Calculated properties

We ran MACE-MPA-0 (machine-learned potential) on Ni3 O8 Sr2 Zr2 (I4/mmm) and found that its lowest optical-branch frequency at the BZ center (negative for an imaginary mode) is -152.8 1/cm.
When a sheet of Ge1 Sb2 Se4 (in-plane strain: +0.75%, biaxial) is calculated with rev-vdW-DF2 (remark: doubtful), the ionization energy is 5.87 eV.
We ran DFT-PBEsol on Cl2 Ga1 (Pnna) (ε_biax = +1.5% in the (001) plane) and found that its longest Cl bond length in the first coordination shell is 2.194 Å and its out-of-plane strain normal to (001) is -0.827 %.
We ran DFT-PBE on HfWO5 (I4mm) (remark: doubtful) and found that its m_h* (harmonic average over directions) is 1.541 m₀.
As measured, NbC (Fm-3m) has a volume of 11.16 Å³/atom (diffraction). We ran DFT (r2SCAN) on rock-salt NbC (Fm-3m) and found that its cell volume per atom is 11.2 A^3/atom.
We ran DFT-PBEsol on Be3 Hg1 S2 Se2 (Pmm2) and found that its CBM effective mass is 0.25 m₀.
We ran DFT (r2SCAN) on VSnTe4 (P3m1) (remark: doubtful: it includes the strain energy of another functional's geometry) and found that its E_form is -0.22 eV atom⁻¹.
When Al1 Bi1 O6 Sr2 (P4/mmm) is calculated with DFT-PBEsol, the theoretical density is 6.518 g/cm³, the average nearest-neighbor distance ⟨d_NN⟩ is 2.106 Å, the unit cell dimension a is 4.029 Å, the lattice parameter c is 7.961 Å and the average distance from the Bi site to its 6 nearest neighbors is 2.033 Å.
When In1 N2 Sc1 (C2/m) (ε_biax = +1.6% in the (001) plane) is calculated with PET-OMAD-S (machine-learned potential), the total energy per atom referenced to zero strain is 7.049 meV atom⁻¹ and the mean in-plane stress σ_∥ (positive = tensile) is 5.842 GPa.
In experiments on AgInTe2 (chalcopyrite, I-42d) at ambient pressure, the density is 6.12 g/cm³ (X-ray). We ran DFT-PBE on AgInTe2 (P-4m2) (at 1 GPa) and found that its unit cell dimension a is 4.567 Å, its lattice parameter c is 6.548 Å, its theoretical density is 5.810 g/cm³ and its average nearest-neighbor distance ⟨d_NN⟩ is 2.792 Å.
In the lab, CsCdBr3 (Pm-3m) shows a volume of 30.28 Å³/atom (diffraction). When cubic perovskite CsCdBr3 (Pm-3m) is calculated with DFT (r2SCAN), the cell volume per atom is 34.2 A^3/atom.
When Cd4 S1 Se3 (P3m1) is calculated with Stillinger-Weber (force field), the cell volume per atom is 26.9 A^3/atom.
When ZrNbSi2 (Pmc21) is calculated with DFT-PBE, the electronic density of states near the Fermi level (within about 0.4 eV) is 0.470 states/eV per atom.
We ran DFT (LDA) on YAlS3 (R-3c) (at 2.5 GPa) and found that its calculated E_gap is 1.26 eV.
Experimentally, unstrained PbTiO3 (P4mm) has a volume of 12.67 Å³/atom (158 K, diffraction). When tetragonal PbTiO3 (P4mm) (uniaxial strain ∥ [001]: -1%) is calculated with DFT-PBEsol, the cell volume per atom is 12.6 A^3/atom.
We ran DFT (r2SCAN) on zinc-blende AlP (F-43m) and found that its CBM effective mass is 0.32 m₀.
When Al3 N4 Y1 (R-3m) is calculated with DFT-PBEsol (remark: doubtful: it includes the strain energy of another functional's geometry), the E_form is -1.49 eV atom⁻¹.
We ran hybrid DFT (HSE06) on ilmenite-type MnGeO3 (R-3) (-2.4% uniaxial strain along [0001]) and found that its calculated E_gap is 3.44 eV.
We ran MACE-MPA-0 (machine-learned potential) on LiNO3 (R3m) and found that its cell volume per atom is 12.5 A^3/atom.
We ran PET-OMAD-S (machine-learned potential) on Mo1 Se3 (Pm-3m) and found that its cell volume per atom is 29.0 A^3/atom.
When Fe2 Mn1 Ni7 Pt2 (Pmmm) (uniaxial strain ∥ [001]: -1%) is calculated with DFT-PBE, the longest Ni bond length in the first coordination shell is 2.642 Å and the average strain perpendicular to the loading direction is 0.380 %.
When a sheet of O1 Sn1 (in-plane strain: +2%, biaxial) is calculated with DFT-PBE, the ionization energy is 5.24 eV.
We ran PET-MAD-S 1.6 (machine-learned potential) on Pb5Ge2Si5 (Pmm2) and found that its bulk modulus B_0 is 53 GPa.
We ran rigid-ion Morse (force field) on SnGeO4 (I41md) and found that its cell volume per atom is 10.7 A^3/atom.
We ran DFT-PBEsol on Ga2 In1 P3 (R3) and found that its cell volume per atom is 22.1 A^3/atom.
We ran DFT-PBEsol on a sheet of Pt1 Se2 (uniaxial strain of +1% in the sheet plane, transverse to the shortest primitive vector, no Poisson relaxation) and found that its total energy per atom referenced to zero strain is 0.842 meV atom⁻¹ and its uniaxial stress (tension positive) is 0.785 N/m.
In experiments on unstrained Ag2O (Pn-3m), the volume is 17.98 Å³/atom (diffraction). When cubic Ag2O (ε_biax = +1.6% in the (110) plane) is calculated with MACE-MPA-0+D3(BJ) (machine-learned potential), the cell volume per atom is 18.0 A^3/atom.
When Hf1 N2 Ti1 (P-6m2) (-3% biaxial strain in (11-20), no Poisson relaxation) is calculated with MACE-MPA-0 (machine-learned potential), the total energy per atom referenced to zero strain is 42.54 meV atom⁻¹ and the mean in-plane stress σ_∥ (positive = tensile) is -23.02 GPa.
We ran DFT (r2SCAN) on RuCo2PtSi8 (Pmmm) (at 12 GPa) and found that its cell volume per atom is 13.1 A^3/atom.
We ran PET-OMAD-S (machine-learned potential) on N2 Nb1 Ta1 (P-3m1) and found that its elastic constant C44 is 201.3 GPa, its isotropic Poisson ratio (VRH) is 0.254, its polycrystalline longitudinal sound velocity is 6.733 km/s, its transverse acoustic velocity v_T in polycrystalline form is 3.869 km/s and its elastic Debye temperature θ_D is 585.3 K.
In experiments on Rh (Fm-3m) at ambient pressure, the melting point is 2236 K (IPTS-68 scale). When Rh (pressurized to 15 GPa) is calculated with DFT (r2SCAN), the electronic density of states near the Fermi level (within about 0.2 eV) is 1.165 states/eV per atom, the Fermi-surface average of v_F is 6.737 10⁵ m/s and the melting point is 2570 K.
We ran DFT-PBE on As3 Bi1 S12 Zr2 (Pm) and found that its E_form is -0.43 eV atom⁻¹.